First-principles data

a learned potential, harmonic, on a structure that the potential relaxed and DFT didn't gives NaAu4Al4 (I422) (element: Na) a lowest Γ-point optical phonon frequency from a machine-learned potential (negative if imaginary) of 39 1/cm, a maximum phonon frequency at Γ from a machine-learned interatomic potential (no NAC) of 396 1/cm, a phonon ω_min over cell-doubling q (ML potential, < 0 if imaginary) of 21 1/cm, an imaginary soft-mode frequency from an ML potential (most negative value, 0 if none) of 0 1/cm, a highest phonon wavenumber calculated with a machine-learning force field of 401 1/cm and an average vibrational frequency calculated with a machine-learned force field of 175 1/cm.

DFT (r2SCAN) gives LiIr3 (Imm2) a r2SCAN resistivity of a square wire of width 8 nm at 300 K of 12.1 uOhm cm.

the Bethe-Salpeter equation (on r²SCAN's bands) gives CHPO (P3m1) a BSE-calculated electron–hole binding energy of the lowest-lying spin-singlet exciton of 0.598 eV, a first bright exciton's total oscillator strength of 2.38 per nm³ and a singlet–triplet energy gap ΔE_ST of 49.4 meV.

PET-OMAD, Reuss's bound at 300 K, on a structure that the potential relaxed and DFT didn't gives NaSr2Sn3 (Cmcm) a MLIP-predicted bulk modulus (Reuss average) at 300 K of 26.6 GPa.

r²SCAN+rVV10 gives KIBr2Cl2 (P21/m) a volume per atom of 35 Å^3/atom.

DFT (r2SCAN) gives RbCdF3 (P63mc) a heat of formation of -2.6 eV/atom.

a calculation of effective masses (r²SCAN on HSE06's structure, without spin-orbit coupling) gives Ga5SbP4 (Cm) a mean hole effective mass m_h* of 0.30 m₀, an electron density-of-states effective mass of 0.57 m₀, an effective electron mass m_n* in the direction of lowest mass of 0.18 m₀, an electron effective mass in the heaviest direction of 0.76 m₀, a CB to CB+1 separation ΔE at the CBM k-point of 0.25 eV and a valence-band DOS effective mass of 1.42 m₀.

DFT (r2SCAN) gives MgRu4Si3 (P4/mmm) a magnetization M of 0.0 μB per atom.

r²SCAN+rVV10 predicts that RbHI2 (C2/m) has a ρ_calc of 4.00 g/cm³, an E_hull (compound itself excluded from the hull) of 51 meV/atom and a crystal binding energy relative to isolated atoms of 2.35 eV/atom.

HSE06+D3 predicts that AlSiAs (Pnma) has a theoretical bandgap of 1.4 eV.

DFT (r2SCAN) predicts that WSi (P213) has a magnetization M of 0.0 μB per atom.

r²SCAN+rVV10 predicts that K2BeZnAs2 (Pmmn) has a volume per atom of 24 Å^3/atom.

DFT (r2SCAN) predicts that YScAs2 (R-3m) has a magnetization M of 0.0 μB per atom.

hybrid DFT (HSE06) gives Rh2O3 (R-3c) a theoretical bandgap of 2.5 eV. Measurements on Rh2O3 (R-3c) find a band gap of 1.4 eV (I).

r²SCAN+rVV10, from the optical spectrum gives NaCa3Cu2O6 (Cm) an intraband plasma frequency of 2.89 eV.

r²SCAN+rVV10 predicts that Ba3GaS4Cl (I4/mcm) has a heat of formation of -2.2 eV/atom.

DFT (r2SCAN) predicts that cubic perovskite RbHgF3 (Pm-3m) has a high-frequency dielectric constant of 2.76, a lowest Γ-point optical vibrational wavenumber of 25 1/cm and a highest phonon frequency at Γ with the non-analytical term correction of 447 1/cm.

DFT (r2SCAN) gives NiAs-type CoSb a volume per atom of 17 Å^3/atom. Experimentally, it has a volume of 17.03 Å³/atom (diffraction).

phonons alone in r²SCAN, at 300 K gives L12 YPt3 (Pm-3m) a r2SCAN electron mean free path at 300 K of 11.0 nm.

DFT (r2SCAN) predicts that BIBO (BiB3O6) has a high-frequency dielectric constant of 3.31, a lowest Γ-point optical vibrational wavenumber of 134 1/cm and a highest phonon frequency at Γ with the non-analytical term correction of 1526 1/cm. Experiment gives it an electronic permittivity of 2.9 (monoclinic, single crystal, along b, 300 K, polarized IR reflectivity).

r²SCAN+rVV10, from the Fermi surface predicts that AgTi3S6 (R-3) has an average Drude plasma frequency of 2.29 eV.

r²SCAN+rVV10 predicts that Zn2ZrO4 (R-3m) has a volume per atom of 11 Å^3/atom.

DFT-PBEsol predicts that Li3Ca4OsN4 (Cmmm) has a volume per atom of 15 Å^3/atom.

r²SCAN+rVV10 gives YIO4 (Cmcm) a volume per atom of 14 Å^3/atom.